At the hybrid DFT (HSE06) level, chalcopyrite copper aluminum selenide in I$\bar{4}$2d shows a calculated min. direct gap of 2.28 eV, a mass density of 4.70 g cm⁻³ and an E$_{compound}$ − E$_{competing}$ phases of -77 meV per atom. Experimentally, CuAlSe2 (I-42d) has a band gap of 2.67 eV (direct) and a density of 4.7 g/cm³ (chalcopyrite).

At the DFT (PBE) level, Y$_2$ScB$_6$ in P6/mmm shows a B$_0$ of 170 GPa.

According to hybrid DFT (HSE06), Ca$_2$ZnAs$_2$ in Cmc2$_1$ has a net magnetization of 0.00 μB/atom.

According to DFT (r2SCAN), RaIn$_2$Po$_4$ in I422 has a formation energy of -0.76 eV per atom.

At the DFT (r2SCAN) level, lithium manganese dioxide in C2 shows a mass density of 4.37 g cm⁻³, an E$_{compound}$ − E$_{competing}$ phases of 36 meV per atom and a cohesive energy of 4.78 eV per atom. As measured, LiMnO2 (orthorhombic, Pmmn) has a density of 4.2 g/cm³.

According to DFT (PBEsol), pyrophyllite dehydroxylate (Al$_2$Si$_4$O$_{11}$) (compare: mixture) has a PBEsol equilibrium volume of 13.65 Å3/atom and an energy of formation ΔE$_f$ (GGA-PBEsol) of -2.888 eV per atom. Experimentally, Al2Si4O11 (P-1) has a volume of 13.02 Å³/atom (diffraction).

At the DFT (r2SCAN) level, Bi$_2$SeS$_2$ in P$\bar{3}$m1 shows a mean atomic volume of 28.6 Å3/atom.

At the DFT (r2SCAN) level, anti-bixbyite trimagnesium diphosphide shows a mass density of 2.07 g cm⁻³, an E$_{compound}$ − E$_{competing}$ phases of -212 meV per atom and a cohesive energy of 3.20 eV per atom. When Mg3P2 (Ia-3) is measured, the density is 2.055 g/cm³.